{"compound": "SrAgO₂", "space_group": "#123", "method": "MACE-MPA-0 (machine-learned potential)", "remark": "without LO-TO splitting", "maximum zone-center phonon frequency (no LO-TO splitting) [cm^-1]": 498}
{"compound": "RuAl2", "space_group": "I4/mmm", "method": "PBEsol", "remark": "without LO-TO splitting", "maximum zone-center phonon frequency (no LO-TO splitting) [cm^-1]": 447}
{"compound": "Cd₃BeS₂Se₂", "space_group": "#160", "method": "r2SCAN", "remark": "without LO-TO splitting", "maximum zone-center phonon frequency (no LO-TO splitting) [cm^-1]": 592}
{"compound": "CsRb₂Na₃As₂", "space_group": "#166", "method": "HSE06", "remark": "without LO-TO splitting", "maximum zone-center phonon frequency (no LO-TO splitting) [cm^-1]": 272}
{"compound": "Mo₄ZrN₄", "space_group": "#87", "method": "PBEsol", "remark": "without LO-TO splitting", "maximum zone-center phonon frequency (no LO-TO splitting) [cm^-1]": 591}
{"compound": "AgCu2", "space_group": "P63/mmc", "method": "optB88-vdW", "remark": "without LO-TO splitting", "maximum zone-center phonon frequency (no LO-TO splitting) [cm^-1]": 230}
{"compound": "ferroelectric LiTaO3", "space_group": "R3c", "method": "PBEsol", "remark": "without LO-TO splitting", "maximum zone-center phonon frequency (no LO-TO splitting) [cm^-1]": 907}
{"compound": "ZnSiBi₂", "space_group": "#122", "method": "PBEsol", "remark": "without LO-TO splitting", "maximum zone-center phonon frequency (no LO-TO splitting) [cm^-1]": 301}
{"compound": "gamma-TiAl", "space_group": "#123", "system": "+1.2% shear, axes [001] and [110]", "method": "r2SCAN", "remark": "without LO-TO splitting", "maximum zone-center phonon frequency (no LO-TO splitting) [cm^-1]": 316}
{"compound": "InAl₄AsSb₄", "space_group": "#160", "method": "PET-OMAD-S (machine-learned potential)", "remark": "without LO-TO splitting", "maximum zone-center phonon frequency (no LO-TO splitting) [cm^-1]": 347}
{"compound": "CS₂", "space_group": "#64", "method": "rev-vdW-DF2", "remark": "without LO-TO splitting", "maximum zone-center phonon frequency (no LO-TO splitting) [cm^-1]": 1523, "lab value": "highest zone-centre phonon = 1530 cm⁻¹ (ATR infrared)"}
{"compound": "Ga₅P₂As₃", "space_group": "#119", "method": "GFN1-xTB (tight binding)", "remark": "without LO-TO splitting", "maximum zone-center phonon frequency (no LO-TO splitting) [cm^-1]": 322}